First-principles data

| Compound | Symmetry | System | Method | Remark | Result | measured |
|---|---|---|---|---|---|---|
| trigonal K2NiCoH6 | P-3m1 | - | r²SCAN | - | average DOS within approximately ±0.2 eV of the Fermi level 0.259 states/eV per atom; spin polarization ratio near the Fermi energy -100 %; G_Hill 18.62 GPa; polycrystalline Young's modulus (Hill) 47.24 GPa; C11 49.99 GPa; C12 17.54 GPa | - |
| trigonal SnHg2STe2 | P3m1 | - | GGA-PBEsol | - | average DOS within approximately ±0.2 eV of the Fermi level 0.073 states/eV per atom; G_Hill 11.96 GPa; polycrystalline Young's modulus (Hill) 32.13 GPa; C11 66.74 GPa; C12 44.24 GPa; C13 14.97 GPa | - |
| tetragonal NbZn2 | I4/mmm | - | MS-PBEl | - | average DOS within approximately ±0.2 eV of the Fermi level 0.295 states/eV per atom; average v_F 6.935 10⁵ m/s | - |
| trigonal Co5Al3 | P3m1 | - | HISS | - | average DOS within approximately ±0.2 eV of the Fermi level 0.212 states/eV per atom; spin polarization ratio near the Fermi energy 16.15 %; largest atomic spin magnetic moment 2.371 Bohr magnetons | - |
| Hf2Ge | I4/mcm | +0.8% biaxial strain in the (110) plane | r²SCAN+SOC | doubtful | average DOS within approximately ±0.2 eV of the Fermi level 0.368 states/eV per atom | - |
| orthorhombic Sc5BiSe4 | Immm | under biaxial strain of -0.5% in the (001) plane | r²SCAN | - | average DOS within approximately ±0.2 eV of the Fermi level 0.561 states/eV per atom; strain energy per atom 0.474 meV atom⁻¹; average in-plane stress (tensile positive) -0.747 GPa | - |
| cubic copper | Fm-3m | - | r²SCAN | - | average DOS within approximately ±0.2 eV of the Fermi level 0.282 states/eV per atom; average v_F 11.53 10⁵ m/s; G_Hill 56.92 GPa; polycrystalline Young's modulus (Hill) 152.8 GPa; C11 199.5 GPa; C12 142.4 GPa | shear modulus 45 GPa (291 K), Young's modulus 120 GPa (hard drawn), C11 168 GPa (fcc, single crystal), C12 121.6 GPa (fcc, 300 K, resonant ultrasound spectroscopy) |
| rhombohedral Au2TaSe | R-3m | - | GGA-PBEsol | - | average DOS within approximately ±0.2 eV of the Fermi level 0.609 states/eV per atom; average v_F 3.967 10⁵ m/s; G_Hill 25.69 GPa; polycrystalline Young's modulus (Hill) 71.83 GPa; C11 153.6 GPa; C12 81.08 GPa | - |
| orthorhombic HfZr3Mo2Si4 | Amm2 | under biaxial strain of -1% in the (001) plane | HSE | - | average DOS within approximately ±0.2 eV of the Fermi level 0.255 states/eV per atom; strain energy per atom 3.842 meV atom⁻¹; average in-plane stress (tensile positive) -3.700 GPa | - |
| hexagonal HfMoSi | P-62m | - | r²SCAN+rVV10 | - | average DOS within approximately ±0.2 eV of the Fermi level 0.975 states/eV per atom | - |
| NbRu2Li | Fm-3m | - | r²SCAN-L | - | average DOS within approximately ±0.2 eV of the Fermi level 0.846 states/eV per atom; average v_F 3.718 10⁵ m/s | - |
| monoclinic ordered ScSi1.5Ge0.5 | Pm | - | HISS | - | average DOS within approximately ±0.2 eV of the Fermi level 0.291 states/eV per atom | - |